| formula | symmetry | system | theory | remark | result | measured |
|---|---|---|---|---|---|---|
| Li$_{5}$Ag$_{3}$Be$_{4}$F$_{16}$·4H$_{2}$O | P1, No. 1 | - | DFT-r2SCAN | - | B$_{0}$ 25 GPa | - |
| NaCu5V2O12 | Pn-3 | neutral O vacancy | DFT-r2SCAN | - | change in net spin moment caused by a single vacancy -2 μB | - |
| ZnAg$_{2}$Cl$_{4}$ | Pnma, No. 62 | - | DFT-r2SCAN | - | enthalpy of formation -1.0 eV per atom | - |
| SrBa$_{2}$SiO$_{5}$ | I4/mcm, No. 140 | - | DFT-HSE06 | - | enthalpy of formation -2.9 eV per atom | - |
| pyrite-type MgSe$_{2}$ | - | - | r2SCAN+rVV10 | - | E$_{b}$ (hydrogenic donor) 111.9 meV; a$_{B}$* of a hydrogen-like donor 6.5 Å; static dielectric constant for point-charge screening 9.9 | - |
| HgBa$_{2}$Se$_{2}$ | P4$_{2}$/mcm, No. 132 | - | r2SCAN+rVV10 | - | magnetization M 0.0 Bohr magnetons per atom | - |
| Zr$_{2}$GeO$_{6}$ | C2/c, No. 15 | - | DFT-r2SCAN | - | magnetization M 0.0 Bohr magnetons per atom | - |
| ZrAs$_{2}$O$_{7}$ (zirconium pyroarsenate) | P2$_{1}$, No. 4 | He interstitial (He$_{i}$) | DFT-r2SCAN | - | He-induced change in net cell magnetic moment (one atom added) 0.00 μB | - |
| ZrY$_{2}$N$_{3}$ | P$\bar{3}$m1, No. 164 | - | DFT-r2SCAN | - | elastic shear modulus 147 GPa; E-modulus 354 GPa | - |
| HfMg$_{2}$O$_{4}$ | P4$_{1}$22, No. 91 | - | r2SCAN+rVV10 | - | volume per atom 12 Å^3/atom | - |
| SrCa3Ni13 | R3m | - | DFT-r2SCAN | - | enthalpy of formation 0.0 eV per atom | - |
| AuMn$_{11}$Se$_{12}$ | C2/m, No. 12 | - | r2SCANh | - | magnetization M 0.2 Bohr magnetons per atom | - |
| Ti3VO6 | Pc | - | DFT-r2SCAN | the magnetic order is undecided | maximum local magnetic moment 1.79 μB; volume magnetization μ$_{0M}$ 0.11 T; absolute DOS spin polarization at E$_{F}$ 83 %; magnetic energy difference ΔE = E$_{other}$ − E$_{FM}$ (lowest-energy other order) 4 meV per magnetic atom | - |
| BaCaPt4 | F-43m | face: (1 0 0) | DFT-PBEsol | - | average surface energy γ$_{avg}$ of the Wulff particle 1.21 J/m²; particle flatness (Wulff model) 1; particle elongation (Gibbs–Wulff construction) 1; sphericity of the Wulff shape 0.98; E$_{form}$ (5 nm NP) -0.624 eV per atom; area fraction of {100} facets in the Wulff shape 16 % | - |
| Ga$_{4}$ZnCo$_{2}$Ge | P$\bar{1}$, No. 2 | - | rev-vdW-DF2 | - | calculated density 7.16 g/cc; energy relative to competing phases 21 meV per atom; N(E$_{F}$) 0.25 per eV per atom | - |
| SnZn$_{10}$Mg$_{9}$Te$_{20}$(100) surface | I$\bar{4}$, No. 82 | - | DFT-r2SCAN | - | E$_{surf}$ 0.5 J/m² | - |
| IrHf$_{2}$N$_{2}$ | I4/mmm, No. 139 | neutral N vacancy defect (Vac$_{N}$) | DFT-r2SCAN | - | change in net spin moment caused by a single vacancy 0.00 μB | - |
| Rh$_{3}$RuMg$_{8}$Ca$_{3}$ | I4/mmm, No. 139 | - | DFT-r2SCAN | - | magnetization M 0.0 Bohr magnetons per atom | - |
| 1T-vanadium disulfide | - | - | r2SCAN+rVV10 | - | layer exfoliation energy 23.5 meV Å⁻²; E$_{exf}$ (no vdW term) 5.3 meV Å⁻² | - |
| Ti4NbN5 | I4/mmm | - | DFT-r2SCAN | - | enthalpy of formation -1.8 eV per atom | - |
| 2H-vanadium ditelluride | - | - | r2SCAN+rVV10 | - | calculated density 6.52 g/cc; energy relative to competing phases 139 meV per atom; E$_{coh}$ per atom 3.72 eV per atom; N(E$_{F}$) 0.24 per eV per atom | - |
| GaZn$_{4}$K | P$\bar{6}$m2, No. 187 | - | r2SCAN+rVV10 | - | calculated density 5.46 g/cc; E$_{coh}$ per atom 1.76 eV per atom; N(E$_{F}$) 0.364 per eV per atom | - |
| Ga$_{7}$Zn$_{4}$Ca$_{3}$ | Immm, No. 71 | - | DFT-r2SCAN | - | calculated density 5.49 g/cc; energy relative to competing phases 57 meV per atom; E$_{coh}$ per atom 2.67 eV per atom; N(E$_{F}$) 0.28 per eV per atom | - |
| AuBa$_{2}$I$_{3}$(100) surface | P2$_{1}$/m, No. 11 | - | DFT-r2SCAN | - | E$_{surf}$ 0.2 J/m² | - |
| Al$_{2}$LaCaO$_{5}$F | Cmc2$_{1}$, No. 36 | - | DFT-r2SCAN | - | enthalpy of formation -3.5 eV per atom | - |
| CsSi (cesium monosilicide) | P$\bar{4}$3n, No. 218 | - | r2SCAN+rVV10 | - | volume per atom 38 Å^3/atom | volume 38.53 Å³/atom (293 K, diffraction) |
| PdAl4F15 | C2 | - | DFT-r2SCAN | the magnetic order is undecided | magnetization M 0.1 Bohr magnetons per atom | - |
| Mo$_{3}$W$_{3}$Ge$_{2}$Si$_{10}$ | P4mm, No. 99 | - | DFT-r2SCAN | - | calculated density 8.55 g/cc; energy relative to competing phases 17 meV per atom; E$_{coh}$ per atom 5.61 eV per atom; N(E$_{F}$) 0.07 per eV per atom | - |
| Ti5N2 | C2/c | - | DFT-r2SCAN | - | elastic shear modulus 97 GPa; E-modulus 247 GPa | - |
| GaPt$_{2}$O$_{6}$ | P4$_{2}$/mnm, No. 136 | - | DFT-PBEsol | - | enthalpy of formation -0.9 eV per atom | - |
| Zr$_{3}$N$_{2}$(11$\bar{2}$6) surface | R$\bar{3}$c, No. 167 | - | DFT-r2SCAN | - | workfunction 2.9 eV | - |
| Mn3CoSi6 | P-4c2 | - | DFT-r2SCAN | - | volume per atom 12 Å^3/atom | - |